YInO3 [Pnma], Ga substituting for In, 12.5% Ga; DFT (LDA); calculated widest DOS gap near the Fermi level EF: 2.745 eV; calculated energy gap between occupied and unoccupied states: 2.745 eV [measured: undoped YInO3 (P63cm): band gap 3.8 eV (powder, diffuse reflectance edge)]
Co2AsTe2 [P63/mmc]; rVV10; volume per atom: 20.0 Å³ per atom
beta-Si3N4 [P63/m], Zn substituting for Si, 1 in 12; DFT-HSE06; calculated widest DOS gap near the Fermi level EF: 3.978 eV; calculated energy gap between occupied and unoccupied states: 0.093 eV; total magnetization of the cell: 1.998 μB; maximum atom-resolved spin moment: 0.510 μB [measured: undoped Si3N4 (amorphous): band gap 5.0 eV (298 K)]
BaPtIn3 [P4/nmm], neutral In vacancy (next to 4 Pt), 30-atom cell; DFT-HSE06; D(E) averaged from about 0.4 eV below to about 0.4 eV above EF: 0.403 states/eV per atom
YNiAu (001) [P21/c], film thickness 3.4 Å; DFT-r2SCAN; work function: 3.51 eV
TaMo (110) [I4/mmm], film thickness 4.8 Å; DFT-PBEsol; work function: 3.82 eV
CrPd4, (001)-cut slab, thickness ≈ 8 Å, Mo substituted for the outermost Cr; DFT-r2SCAN (remark: doubtful); work function: 4.88 eV
Pd12CuSn6 [R-3], N(i)^× center, supercell size: 38 atoms, reference: pure elements; DFT-HSE06 (remark: doubtful: it includes the strain energy of another functional's geometry); E_form: 2.75 eV
Zr6FeBi2 [P31m]; r²SCAN+SOC; D(E) averaged from about 0.4 eV below to about 0.4 eV above EF: 0.916 states/eV per atom
MgCdO2 [Pmmn]; DFT-PBEsol; E_form: -1.86 eV per atom
Ag2GeSiS4 [Pmn21]; DFT (LDA) (remark: doubtful: it includes the strain energy of another functional's geometry); E_form: -0.39 eV per atom
Pb4SeTe3 [Cmmm]; DFT-HSE06; calculated widest DOS gap near the Fermi level EF: 0.891 eV; calculated energy gap between occupied and unoccupied states: 0.891 eV
AgCu3Al12 [Fmmm], Pd(Cu) center (next to 4 Ag and 8 Al), 1 in every 6 substituted; TM (remark: doubtful: it includes the strain energy of another functional's geometry); energy of substitution: -1.28 eV
Y8Ag2Ga [C2/m]; DFT-r2SCAN; D(E) averaged from about 0.4 eV below to about 0.4 eV above EF: 0.807 states/eV per atom
Sr4IrO6 [R-3c], H(O) center, 1 in every 24 substituted; PBE0 (remark: doubtful); calculated widest DOS gap near the Fermi level EF: 2.115 eV
Zr4ZnCdO [P-1]; DFT-HSE06; calculated bandgap: 0.00 eV
LaYAu2Ge2 [Imm2]; r²SCAN+SOC (remark: doubtful: it includes the strain energy of another functional's geometry); E_form: -0.95 eV per atom
MgInGaO4 [Imma]; SCAN; calculated widest DOS gap near the Fermi level EF: 2.550 eV; calculated energy gap between occupied and unoccupied states: 2.550 eV
CePdP [P63/mmc]; HISS; D(E) averaged from about 0.2 eV below to about 0.2 eV above EF: 0.154 states/eV per atom; spin polarisation near the Fermi level: 45.53 %; maximum atom-resolved spin moment: 0.997 μB
W2MoGe2Si4 [I4mm], W(Ge)^× center (next to 4 Mo, 5 Si and 1 W), supercell size: 36 atoms, reference: pure elements; DFT-HSE06 (remark: doubtful: it includes the strain energy of another functional's geometry); E_form: 3.30 eV
Se2S [P21], Sb substituting for Se (site 2 of 2), 1 in 24; evGW0@r²SCAN; calculated widest DOS gap near the Fermi level EF: 1.304 eV; calculated energy gap between occupied and unoccupied states: 1.304 eV
RbGaF3 [P-1]; DFT (LDA); average electron effective mass: 0.99 mₑ
PdAg3 [P63/mmc], neutral Ag-on-Pd antisite, 24-atom cell, Pd-rich; PET-MAD-S 1.6 (machine-learned potential); E_form: 0.24 eV
HfGe2Si3N8 [C2/m], Ga substituting for Si (6-fold site), 1 in 6; DFT-r2SCAN; calculated widest DOS gap near the Fermi level EF: 1.684 eV; calculated energy gap between occupied and unoccupied states: 0.000 eV
In5GaS8 [I-4], neutral S vacancy (next to 1 Ga and 3 In), 28-atom cell; DFT-PBEsol; D(E) averaged from about 0.4 eV below to about 0.4 eV above EF: 0.194 states/eV per atom
SnMoTe4 [P-6m2], neutral H interstitial, 24-atom cell, from the pure elements; rVV10; E_form: 0.77 eV
GaAl2N3 [C2/m], (100) surface, 12.3 Å film; CHGNet 0.3.0 (machine-learned potential); surface formation energy: 0.26 J m-2
PtGeS [Pca21], (100) surface, 5.9 Å film; DFT-r2SCAN; electron affinity (EA): 4.58 eV
MgHgPb2S2Se2 [P2/m]; DFT-PBEsol; Hill-averaged shear modulus GH: 22.20 GPa; E_Hill: 59.46 GPa; Poisson's ratio (Voigt–Reuss–Hill average): 0.339; longitudinal acoustic velocity (polycrystalline average): 3.475 km/s; transverse elastic wave velocity in the polycrystal: 1.716 km/s; Debye temperature from elastic constants: 199.6 K
ZrMo2VS8 [Pmm2], Cl(S) center (next to 2 Mo and 1 V), 1 in every 16 substituted; r²SCAN+D3(BJ); energy of substitution: -0.46 eV
Zr4NiP [P4/mcc], (101) surface, 8.1 Å film; DFT-r2SCAN; D(E) averaged from about 0.2 eV below to about 0.2 eV above EF: 0.908 states/eV per atom
Ir4Al (110) [I4/m], film thickness 8.5 Å; DFT-r2SCAN; D(E) averaged from about 0.2 eV below to about 0.2 eV above EF: 0.626 states/eV per atom